DFT results

Within DFT-r2SCAN, Sc3OsC4 in Immm is found to have a ΔEf of -0.55 eV/atom.
1T-TiS2 in P-3m1 was studied in r²SCAN+rVV10, where its ΔEf equals -1.51 eV/atom. Experiment gives it a formation enthalpy of -407 kJ/mol (powder, thermochemical tables of Kubaschewski et al.).
Within r²SCAN+rVV10, ScRhO3 in R-3 is found to have a ΔEf of -2.36 eV/atom.
Within r²SCAN+rVV10, KAc2SbTe5 in Pmm2 is found to have a ΔEf of -1.29 eV/atom.
KScSn2O6 in C2/m was studied in DFT-r2SCAN, where its ΔEf equals -2.35 eV/atom.
Within r²SCAN+rVV10, RbTh2Se6 in Immm is found to have a ΔEf of -1.68 eV/atom.
LiH (lithium hydride) in P63/mmc was studied in DFT-r2SCAN, where its ΔEf equals -0.45 eV/atom. Experimentally, LiH (Fm-3m) has a formation enthalpy of -90.54 kJ/mol, or -0.4692 eV/atom (powder, 298.15 K, National Bureau of Standards evaluation of thermochemical measurements).
K6PtTe2 in Fm-3m was studied in DFT-PBE, where its ΔEf equals -0.46 eV/atom.
Within r²SCAN+rVV10, Cs2NiAs2 in Cmcm is found to have a ΔEf of -0.56 eV/atom.
Within DFT-r2SCAN, Lu2B2N in R-3m (spin polarisation off) is found to have a ΔEf of -1.24 eV/atom.
ordered Ga0.25Al0.75 in Pm-3m was studied in DFT-r2SCAN, where its ΔEf equals 0.06 eV/atom.
Within r²SCAN+rVV10, PbGe2S3 in Pnma is found to have a ΔEf of -0.41 eV/atom.
Within DFT-HSE06, Tl2Si2O7 in C2/m is found to have a ΔEf of -1.85 eV/atom.
Within DFT-r2SCAN, bromellite (beryllium monoxide) is found to have a ΔEf of -2.98 eV/atom. As measured, it has a formation enthalpy of -143.1 kcal/mol, or -3.103 eV/atom (298 K).
NbSb in P63/mmc was studied in DFT-r2SCAN, where its ΔEf equals -0.20 eV/atom.
Within r²SCAN+rVV10, CaHSeI in P63mc is found to have a ΔEf of -1.24 eV/atom.